DFT results

Formula & Space group & Case & Theory & Remark & Result & expt. \\
\hline
HfZrGe2O8 & I-4m2 & -0.8% biaxial strain in the (100) plane & HSE & - & calculated Eg 6.42 eV & - \\
In₄NAs₂P & P3m1, No. 156 & - & BEEF-vdW & - & calculated Eg 0.00 eV & - \\
La₂FeNiO₆ & R3̄, No. 148 & - & PET-OMat-S (machine-learned potential) & without LO-TO splitting & top zone-centre optical mode 593 cm^-1 & - \\
wurtzite AlP & P63mc & - & r²SCAN & - & bulk modulus 91 GPa & AlP (F-43m): bulk modulus = 95 GPa \\
ordered Zn₀.₅Cd₀.₅SnP₁.₅As₀.₅ & P1, No. 1 & +2% biaxial strain in (001), no Poisson relaxation & HSE & - & calculated Eg (direct) 0.909 eV; strain energy per atom 8.631 meV per atom; mean biaxial stress (tension positive) 2.667 GPa & - \\
LaAuGa₆ & P4/mmm, No. 123 & +2% biaxial strain in (100), no Poisson relaxation & r²SCAN & - & lowest zone-center optical phonon frequency (negative if imaginary) 49.69 cm^-1 & - \\
V₇Cu & Im3̄m, No. 229 & - & GGA-PBEsol & - & bulk modulus 196 GPa & - \\
Ca3BeN2O & P4/mmm & - & GGA-PBEsol & - & atomic volume 14.0 A^3/atom & - \\
ZrTa₂C & Cmmm, No. 65 & +1% equibiaxial strain in (001) & PET-OMat-S (machine-learned potential) & - & strain energy per atom 4.121 meV per atom; mean biaxial stress (tension positive) 3.991 GPa & - \\
Cu₂SnSeTe₂ & Cmc2₁, No. 36 & - & GGA-PBEsol & without LO-TO splitting & top zone-centre optical mode 201 cm^-1 & - \\
SrZnInAl2 & Imm2 & on the lattice of SrZnInGa2 & WC & - & DOS within ~0.2 eV of EF 0.281 states/eV per atom & - \\
ordered In₀.₅Ga₀.₂₅Al₀.₂₅N & P4̄2m, No. 111 & -3% biaxial strain in (001), no Poisson relaxation & GGA-PBEsol & - & calculated Eg 0.96 eV & - \\
ZrBiSe & Immm, No. 71 & - & MACE-MPA-0 (machine-learned potential) & - & ΔEf -0.77 eV atom⁻¹ & - \\
Sn2C & Fm-3m & - & MS2 & - & atomic volume 20.4 A^3/atom & - \\
KCuAl₂Se₄ & I4̄, No. 82 & - & HSE & without LO-TO splitting & top zone-centre optical mode 369 cm^-1 & - \\
YMoC₂ & P6₃/mmc, No. 194 & fixed ScMoC₂ cell & r²SCAN+SOC & - & DOS within ~0.2 eV of EF 0.400 states/eV per atom & - \\
wurtzite indium monophosphide & - & +4.5% shear deformation between [112̄0] and [0001] & HSE & - & calculated Eg 1.34 eV & InP (P63mc): band gap = 1.42 eV (nanostructure, 300 K, photoluminescence) \\
ordered Si₀.₁Ge₀.₉ & I4̄m2, No. 119 & [110] axis strained by +1.6%, remaining dimensions unchanged & HSE & - & calculated Eg (direct) 0.822 eV; strain energy per atom 2.379 meV per atom; longitudinal stress in uniaxial tension (+) or compression (−) 2.079 GPa & - \\
MgCd2Zn2O5 & R3m & - & GGA-PBEsol & doubtful: the gap is so narrow that the bands may be inverted & CBM effective mass 0.09 m_0 & - \\
Pt₆AuBi & Fm3̄m, No. 225 & - & AM05+SOC & - & DOS within ~0.2 eV of EF 0.877 states/eV per atom & - \\
beta1-Cu₃Al & Fm3̄m, No. 225 & [111] axis strained by +1.5%, remaining dimensions unchanged & PET-OMat-S (machine-learned potential) & without LO-TO splitting & top zone-centre optical mode 283 cm^-1 & - \\
Ga₃PAsSb & Cm, No. 8 & - & GGA-PBEsol & - & modulus of rigidity (Hill average) 38.85 GPa; VRH Young's modulus 97.17 GPa; Poisson's ratio (Voigt–Reuss–Hill average) 0.251; hardness (Vickers, empirical estimate) 5.867 GPa; polycrystalline longitudinal sound velocity 4.781 km/s; transverse sound velocity vt of the polycrystalline aggregate 2.759 km/s & - \\
CrAlSe3 & Cmc21 & - & rVV10 & - & bulk modulus 40 GPa & - \\
ordered CoSn₀.₂₅Ge₁.₇₅ & P4̄3m, No. 215 & - & GGA-PBEsol & - & ΔEf -0.17 eV atom⁻¹ & - \\
ordered NaCd₀.₅Zn₁.₅Al₀.₅Ga₀.₅O₄ & P1, No. 1 & - & GGA-PBEsol & - & Debye temperature (elastic) 394.7 K & - \\
Te₂As₂S & R3̄m, No. 166 & P = 1 GPa & GW (G₀W₀@HSE06) & - & calculated Eg 0.80 eV & - \\
Au₃Ge & Pm3̄m, No. 221 & - & rSCAN & - & DOS within ~0.2 eV of EF 0.282 states/eV per atom & - \\
t-hafnium(IV) oxide & - & +5.4% shear deformation between [001] and [110] & PET-MAD-S 1.6 (machine-learned potential) & - & lowest zone-center optical phonon frequency (negative if imaginary) 76.14 cm^-1 & - \\
Pb₂ZnSnSe₄ & R3̄m, No. 166 & - & GGA-PBEsol & - & bulk modulus 59 GPa & - \\
V3TaN & Pm-3m & - & SG4 & - & atomic volume 12.4 A^3/atom & - \\
Al₅NP₄ & Imm2, No. 44 & - & LDA & - & calculated Eg (direct) 0.477 eV & - \\
YZr₂N₃ & P3̄m1, No. 164 & - & SCAN+rVV10 & - & DOS within ~0.2 eV of EF 0.257 states/eV per atom & - \\